DFT results

As measured, unstrained MgTe (wurtzite, P63mc) has a density of 3.86 g/cm³ (calculated density). We ran r²SCAN on MgTe (space group Fm-3m) (+1.5% biaxial strain in the (111) plane) and found that its a-axis lattice constant is 5.987 Å, its ρ_calc is 4.703 g/cm^3, its average nearest-neighbour interatomic distance is 2.994 Å, its shortest Mg–neighbor distance in the first coordination shell is 2.994 Å, its longest Mg bond length in the first coordination shell is 2.994 Å and its lattice strain perpendicular to the (111) planes is -0.850 %.

When PbPdF6 (space group R-3m) is calculated with GGA-PBEsol (remark: doubtful: two programs disagree under PBEsol), the lowest optical-branch frequency at the BZ center (negative for an imaginary mode) is -53.39 cm-1.

When ZnAuSr2 (space group Amm2) is calculated with GGA-PBEsol, the calculated band gap is 0.00 eV.

When Ca4Cu (space group Pm-3m) is calculated with GGA-PBEsol, the intrinsic resistivity at 300 K is 17.0 μΩ cm.

When BNbO4 (space group F-43m) is calculated with G0W0+BSE, the electron–hole binding energy of the lowest direct excitonic state is 2.112 eV, the lowest bright exciton energy is 5.510 eV and the index of refraction n at a wavelength of 589 nm accounting for electron-hole attraction is 1.687.

We ran HSE06+D3 on titanium trisulphide (space group P21/m) and found that its highest Γ-point phonon frequency of the simulation cell is 592.5 cm-1.

When MgAgBa2 (space group Amm2) is calculated with SevenNet-l3i5 (machine-learned potential), the cell volume per atom is 43.0 Å3/atom.

We ran DFT-LDA on HgCs2Br3Cl (space group Cm) and found that its calculated direct gap E_g,dir is 2.168 eV.

We ran HSE on NaScSSe (space group R3m) (on the lattice of ScAgSSe) and found that its calculated direct gap E_g,dir is 3.383 eV.

When MgScGaS4 (space group Imma) (on the lattice of MgScInS4) is calculated with GGA-PBEsol, the calculated band gap is 0.31 eV.

When TaNiP (space group P63/mmc) is calculated with r²SCAN, the heat of formation is -0.69 eV/atom.

We ran SevenNet-l3i5 (machine-learned potential) on Al2Co (space group P4/mmm) and found that its elastic-constant Debye temperature T_D is 542.0 K.

When InZnScLu (space group I4/mmm) (-1.5% biaxial strain in the (110) plane) is calculated with GGA-PBEsol, the cell volume per atom is 20.6 Å3/atom.

Measurements on KH (Fm-3m) find a volume of 23.15 Å³/atom (diffraction). When CsCl-type potassium hydride (space group Pm-3m) is calculated with optPBE-vdW, the cell volume per atom is 19.5 Å3/atom.

We ran r²SCAN on VNiInBr6 (space group P312) (remark: not the ground state) and found that its heat of formation is -1.02 eV/atom.

Experimentally, PbCl2 (Pnma) has a density of 5.85 g/cm³ (293 K). When plumbous chloride (space group Fm-3m) is calculated with GGA-PBEsol, the ρ_calc is 5.568 g/cm^3, the average nearest-neighbour interatomic distance is 2.998 Å, the a-axis lattice constant is 6.923 Å and the average bond length from Pb to its 8 closest atoms is 2.998 Å.

When 4H-zinc monosulfide (+1.2% uniaxial strain along [11-20]) is calculated with r²SCAN, the ⟨ε_⊥⟩ is -0.351 %.

When Sc5Nb2O12 (space group C2/m) is calculated with r²SCAN, the lowest optical-branch frequency at the BZ center (negative for an imaginary mode) is 100.6 cm-1.

We ran optB88-vdW on Rh2TaZr (space group P4/mmm) and found that its DOS near E_F (about ±0.2 eV) is 0.859 states/eV per atom and its mean Fermi velocity ⟨v_F⟩ is 3.340 10⁵ m/s.

We ran r²SCAN on CsMgAgTe2 (space group I-4m2) (remark: without LO-TO splitting) and found that its ω_max(Γ) is 249 cm-1.

We ran r²SCAN on Cd3Zn3S5Te (space group P3m1) and found that its a-axis lattice constant is 4.036 Å, its unit cell dimension c is 20.22 Å, its ρ_calc is 4.781 g/cm^3 and its average nearest-neighbour interatomic distance is 2.434 Å.

When Au2RhSc (space group P4/mmm) (+1.5% uniaxial strain along [110]) is calculated with GGA-PBEsol, the lowest optical-branch frequency at the BZ center (negative for an imaginary mode) is 99.11 cm-1.

When AgCuSO4 (space group I-4) is calculated with r²SCAN, the ρ_calc is 4.783 g/cm^3, the average nearest-neighbour interatomic distance is 1.708 Å, the a-axis lattice constant is 5.739 Å and the avg. NN distance at the Cu site (4 neighbors) is 2.088 Å.

We ran PET-MAD-S 1.6 (machine-learned potential) on Ga2S2Te (space group Cc) (+3% uniaxial strain along [100], other dimensions held) and found that its lowest optical-branch frequency at the BZ center (negative for an imaginary mode) is 55.08 cm-1.

When CaLa2InS (space group P4/mmm) is calculated with r²SCAN, the lowest optical-branch frequency at the BZ center (negative for an imaginary mode) is 47.09 cm-1.

When Hg7Se6Te (space group R3m) is calculated with GGA-PBEsol, the cell volume per atom is 29.6 Å3/atom.

We ran HSE on GaZnNiRu (space group F-43m) and found that its DOS near E_F (about ±0.2 eV) is 0.294 states/eV per atom, its mean Fermi velocity ⟨v_F⟩ is 7.261 10⁵ m/s, its G_H is 89.39 GPa, its Young's modulus (Voigt–Reuss–Hill average) is 232.1 GPa, its elastic constant C11 is 276.9 GPa and its elastic constant C12 is 148.8 GPa.

When GaLiSSe (space group I212121) (-3% biaxial strain in the (010) plane, other dimensions held) is calculated with GGA-PBEsol, the lowest optical-branch frequency at the BZ center (negative for an imaginary mode) is 79.24 cm-1.

When Heusler AlRu2Nb is calculated with HISS (remark: without LO-TO splitting), the ω_max(Γ) is 321 cm-1.

When In4NP2As (space group P-4m2) is calculated with GGA-PBEsol, the G_H is 30.84 GPa, the Young's modulus (Voigt–Reuss–Hill average) is 81.31 GPa, the elastic constant C11 is 123.3 GPa, the elastic constant C12 is 44.20 GPa, the elastic constant C13 is 60.34 GPa and the elastic constant C33 is 95.13 GPa.

We ran HSE on NbScSrBaO6 (space group Cm) (-0.5% biaxial strain in the (001) plane) and found that its calculated band gap is 4.41 eV.

We ran BLYP on Au5Cr (space group P2/m) (remark: not the ground state) and found that its DOS near E_F (about ±0.2 eV) is 0.411 states/eV per atom, its spin polarization near the Fermi level is 4.79 % and its maximum site-projected spin moment is 3.640 μ_B.